Computed values

According to DD-r²SCANH with spin-orbit coupling, rhombohedral perovskite KNbO$_3$ has a computed E$_{gap}$ of 4.33 eV.
According to DFT (PBEsol), the (105) surface of BaPd$_2$Ge$_2$ (barium palladium germanide) [I4/mmm] has a surface formation energy of 0.79 J m⁻².
At the DFT (r2SCAN) level, MgNi$_6$As$_4$ (magnesium nickel arsenide) [P$\bar{6}$m2] shows a net magnetization of 0.00 μB/atom.
According to DFT (r2SCAN), Cu$_4$Ga$_3$Ge (copper gallium germanide) [R3] has an Allen-Dynes logarithmic average frequency ω$_{ln}$ calculated with the r2SCAN functional of 9.2 meV, a r2SCAN London penetration depth λ$_L$ in the clean limit of 45 nm, a ξ$_{clean}$ (r²SCAN) of 215 nm, a relative spread of the superconducting gap Δ$_k$ across the Fermi surface in r2SCAN of 34 % and a λ$_{ep}$⟨(ħω)²⟩ with the r²SCAN functional of 108 meV².
At the hybrid DFT (HSE06) level, HfZr$_2$O$_3$ (hafnium zirconium oxide) [P$\bar{6}$2m] shows a computed minimum direct energy gap of 0.41 eV.
According to PET-OMAD, anharmonic (SCPH), on a structure that the potential relaxed and DFT didn't, Sr$_5$As$_4$ (strontium arsenide) [Cmce] (temperature: 300) has a σ^A (300 K, SCPH, MLIP, no zero-point motion) of 0.24.
According to r²SCAN+rVV10, PbPdO$_2$ (lead palladium oxide) [Pccm] has a cell volume per atom of 15.1 Å^3/atom. As measured, PbPdO2 (Imma) has a volume of 15.05 Å³/atom (diffraction).
According to DFT (LDA), TlBi [P63/mmc] has a mass per unit volume of 11.89 g/cm3, an E$_{compound}$ − E$_{competing}$ phases of 49 meV atom⁻¹ and a total DOS at the Fermi energy of 0.47 per eV per atom.
At the r²SCAN, from the optical spectrum level, C$_{14}$H$_3$F$_4$ [P$\bar{6}$] shows an intraband plasma frequency of 3.23 eV.
At the DFT (r2SCAN) level, V2RuSi [P4122] shows a net magnetization of 0.00 μB/atom.
At the DFT (r2SCAN) level, Ir2PrSi2 [Pnma] shows a mass per unit volume of 10.34 g/cm3, an E$_{compound}$ − E$_{competing}$ phases of 164 meV atom⁻¹ and a total DOS at the Fermi energy of 0.60 per eV per atom.
According to DFT (r2SCAN), Sr3AgHBrF3 [Imm2] has a net magnetization of 0.00 μB/atom.
At the DFT (r2SCAN) level, chalcopyrite MgN$_2$Si (temperature: 300, grain: 20) shows a highest principal lattice thermal conductivity (LTC) at 300 K from an r2SCAN phonon BTE calculation of 65.94 W m⁻¹ K⁻¹, an isotropic average of the lattice thermal conductivity tensor at 300 K without isotopic disorder (phonon Boltzmann equation, r2SCAN meta-GGA) of 67.87 W m⁻¹ K⁻¹, a four-phonon (4ph) share of scattering among the phonons responsible for heat transport at 300 K from the Peierls–Boltzmann equation in r2SCAN of 1.9 %, a r2SCAN BTE mean free path Λ$_{50}$ at 50% thermal conductivity accumulation at 300 K of 123.1 nm, an aa component of the lattice thermal conductivity tensor at 300 K (BTE with r2SCAN force constants) of 65.94 W m⁻¹ K⁻¹ and a phonon thermal conductivity along b at 300 K from r²SCAN Boltzmann transport calculations of 65.94 W m⁻¹ K⁻¹. Experimentally, MgN2Si (Pna21) has a thermal conductivity of 23 W/(m K) (ceramic, 300 K).
According to r²SCAN+U, FLi$_2$O$_2$V [P$\bar{3}$m1] (remark: the magnetic order is undecided) has a highest magnetic moment on any atom of 1.47 μB and a μ$_{0M}$ of 0.00 T.
At the r²SCAN+U level, AgLaMn$_2$O$_9$Sr$_3$ [P321] (remark: the magnetic order is undecided) shows a highest magnetic moment on any atom of 2.59 μB, a μ$_{0M}$ of 0.00 T and a ferromagnetic stabilization energy relative to the lowest competing magnetic order of -4 meV per magnetic atom.
At the hybrid DFT (HSE06) level, CaCoO$_2$ (calcium cobalt oxide) [R$\bar{3}$m] shows a computed E$_{gap}$ of 4.07 eV.
At the DFT (r2SCAN) level, Ag7TlSe [P4/nmm] shows an Allen-Dynes logarithmic average frequency ω$_{ln}$ calculated with the r2SCAN functional of 8.2 meV and a λ$_{ep}$⟨(ħω)²⟩ with the r²SCAN functional of 40 meV².
At the r²SCAN+rVV10 level, MgTlAs (magnesium thallium arsenide) [P4/nmm] shows a cell volume per atom of 25.0 Å^3/atom.
At the r²SCAN+rVV10 level, LaTh3Te4 [P4/mmm] (remark: the magnetic order is undecided) shows a net magnetization of 0.00 μB/atom.
According to DFT (r2SCAN), Sc2SnS5 [C2/m] has a net magnetization of 0.00 μB/atom.
At the DFT (r2SCAN) level, the (01$\bar{1}$1) surface of MgBe$_2$V$_2$O$_8$ (magnesium beryllium vanadium oxide) [P$\bar{3}$] shows an IP of 7.88 eV.
According to r²SCAN+rVV10, the (211) surface of ReSeTe [F$\bar{4}$3m] (remark: may be polar) has a surface formation energy of 1.01 J m⁻².
According to hybrid DFT (HSE06), Ra4ZrTi2SnO12 [R-3m] has a computed E$_{gap}$ of 4.26 eV.
According to r²SCAN+rVV10, Ruddlesden-Popper Ba$_2$O$_4$Sn has a net magnetization of 0.00 μB/atom.
At the r²SCAN, with independent particles level, Zr$_6$Os$_2$Ir intermetallic [I4/mmm] shows a film k at 365 nm of 3.19 and a film RI at 365 nm of 2.95.
At the Boltzmann equation in r²SCAN level, Al$_2$O$_3$ (aluminum oxide) [Cmc2$_1$] (temperature: 300) shows a κ$_l$,avg at T = 300 K (r²SCAN) of 31.2 W m⁻¹ K⁻¹, a 300 K lattice thermal conductivity (LTC) in the lowest-κ direction from r2SCAN Boltzmann transport calculations of 24.03 W m⁻¹ K⁻¹, a highest-to-lowest directional ratio of lattice thermal conductivity κ$_l$ at 300 K obtained by solving the BTE with r2SCAN force constants of 1.52, a mean fractional phonon linewidth at T = 300 K from r²SCAN Boltzmann transport calculations of 0.72 % and a wave-like tunneling fraction of the lattice thermal conductivity at 300 K from the Boltzmann transport equation with r2SCAN of 1.05 %. In experiments on Al2O3 (sapphire (α), R-3c), the thermal conductivity is 30 W/(m K) (300 K).
According to hybrid DFT (HSE06), BeCu$_2$S$_4$Si [Pmn2$_1$] has a computed E$_{gap}$ of 2.74 eV.
At the r²SCAN+rVV10 level, AsInSe$_3$ [Pnma] shows a mass per unit volume of 5.42 g/cm3, an E$_{compound}$ − E$_{competing}$ phases of 29 meV atom⁻¹ and an atomization energy per atom of 3.14 eV atom⁻¹.
According to hybrid DFT (HSE06), Zn2GaPN4 [Pmn21] has a net magnetization of 0.00 μB/atom.
According to an optimally tuned hybrid (PBE-based), AlAs$_2$GaSi$_2$ [P3m1] has an optimally tuned α$_{SR}$ of 26.3 % and a second central moment of the Wannier function used in the tuning procedure of 3.59 Å².
According to DFT (r2SCAN), Sr$_3$PdO$_4$ (strontium palladium oxide) [Pbam] has a shear modulus μ of 30 GPa and an E of 82 GPa.
According to r²SCAN with the coupling to phonons, GeLiO$_4$Zn$_2$ [I$\bar{4}$2m] (spin-orbit: if heavy) has a Sommerfeld constant from r2SCAN with any spin-orbit coupling correction included of 4.20 mJ/(mol K²).